Calculated properties

| Formula | Symmetry | Functional | Bulk modulus [GPa] | observed |
|---|---|---|---|---|
| ordered Sn0.5Si0.5O2 | Pc, No. 7 | MACE-MPA-0 (machine-learned potential) | 38 | - |
| PbRuO3 | Pm-3m, No. 221 | PET-OMat-S (machine-learned potential) | 165 | PbRuO3 (orthorhombic perovskite Pbnm, Pnma): bulk modulus 189.8 GPa (powder, 300 K, synchrotron XRD in diamond anvil cell) |
| sulphur (S) | Pm-3m, No. 221 | PBE | 84 | S (Fddd): bulk modulus 7.8 GPa (298 K) |
| potassium iodide (KI) | Fm-3m, No. 225 | r2SCAN | 12 | bulk modulus 12.2 GPa |
| YAgMg | P-62m | PET-MAD-S 1.6 (machine-learned potential) | 50 | - |
| zinc-blende gallium(III) arsenide | F-43m, No. 216 | MS2 | 74 | bulk modulus 78.4 GPa (zincblende) |
| SnSi5C6 | P3m1, No. 156 | GFN1-xTB (tight binding) | 201 | - |
| Cd3SSeTe | P3m1, No. 156 | PET-OMat-S (machine-learned potential) | 42 | - |